{"formula": "rock-salt NaBr", "case": "+0.75% biaxial strain in the (111) plane", "xc": "DFT (PBE)", "remark": "without LO-TO splitting", "highest optical phonon frequency at Γ [cm⁻¹]": 125, "measured": "NaBr (Fm-3m): highest zone-centre phonon = 135 cm⁻¹ (film, far-infrared transmission)"}